DFT results

r2SCAN+D3(BJ) predicts that a two-dimensional crystal of Fe₂NiTe₂ (Ibam) (2-layer slab) has a net magnetic moment of 1.41 μB per atom.
PBEsol gives Mn3P (I-4) a net magnetic moment of 0.21 μB per atom.
When Mn4N (Pm-3m) is measured, the saturation moment per atom is 0.228 μB (fcc). MS1 predicts that epsilon-tetramanganese nitride has a net magnetic moment of 2.78 μB per atom.
HSE06+D3(BJ) predicts that a two-dimensional crystal of VPtS₄ (C2/m) (layer count 1) has a net magnetic moment of 0.17 μB per atom.
r2SCAN gives a (101)-oriented YCoSb₂ surface (P4/nmm) (7.8-Å-thick slab) a net magnetic moment of 0.29 μB per atom.
PBEsol predicts that the (100) surface of UCuBi2 (P4/nmm) (6.8 Å film) (remark: not the ground state) has a net magnetic moment of 0.60 μB per atom.
HSE12s predicts that a (010)-oriented double perovskite La₂ZnIrO₆ surface (5.7-Å-thick slab) has a net magnetic moment of 0.10 μB per atom.
HSE06 gives a (110)-oriented CrZn₄ surface (I4/m) (8.4-Å-thick slab) a net magnetic moment of 0.76 μB per atom.
MS1 gives a (101̄0)-oriented MoCo₂ surface (P6₃/mmc) (12.0-Å-thick slab) a net magnetic moment of 0.96 μB per atom.
PBEsol gives a (110)-oriented barium vanadium sulfide surface (Cmc2₁) (23.0-Å-thick slab) a net magnetic moment of 0.10 μB per atom.
optPBE-vdW gives SrNi₂F₆ (P3̄1m) a net magnetic moment of 0.44 μB per atom.
When GdTiO3 (Pnma) is measured, the saturation moment per atom is 1.2 μB (single crystal, magnetometry). r2SCAN gives orthorhombic GdTiO₃ (remark: doubtful: the cells may be in different spin or electronic states, so their differences needn't come from the stated change) a net magnetic moment of 1.60 μB per atom.
HISS gives a (101̄0)-oriented RhCo surface (P3̄m1) (11.3-Å-thick slab) a net magnetic moment of 1.73 μB per atom.
r2SCAN gives a thin (001)-oriented layer of Ni₄Al (t ≈ 7 Å, outermost Al atoms replaced with Ga) (remark: doubtful: the cells may be in different spin or electronic states, so their differences needn't come from the stated change) a net magnetic moment of 0.37 μB per atom.
GAM predicts that FeCu₂Co₂Pt₄ (Cm) has a net magnetic moment of 0.94 μB per atom.
PBEsol gives a (112̄0)-oriented BaVRuO₆ surface (P312) (10.2-Å-thick slab) (remark: not the ground state) a net magnetic moment of 0.11 μB per atom.
PBEsol predicts that a (100)-oriented SrMnSb₂ surface (P4/nmm) (4.4-Å-thick slab) (remark: not the ground state) has a net magnetic moment of 0.93 μB per atom.
PBEsol gives a thin (100)-oriented layer of Rb₃NiO₂ (~9 Å thick) (remark: doubtful) a net magnetic moment of 0.17 μB per atom.
r2SCAN predicts that a thin (100)-oriented layer of Sr₂RhCuO₆ (~10 Å thick) has a net magnetic moment of 0.30 μB per atom.
r2SCAN predicts that a (110)-oriented K₂Pd₂CoS₄ surface (Fmmm) (5.3-Å-thick slab) has a net magnetic moment of 0.33 μB per atom.
PBEsol predicts that TaMn₂Co₃ (Cmmm) has a net magnetic moment of 1.62 μB per atom.
HSE06 predicts that a (110)-oriented gadolinium pyrogermanate surface (C2/m) (11.1-Å-thick slab) has a net magnetic moment of 1.27 μB per atom.
GAM predicts that FePd₃Cu (Cmcm) has a net magnetic moment of 0.81 μB per atom.
HISS predicts that protactinium tetrachloride (I4₁/amd) has a net magnetic moment of 0.20 μB per atom.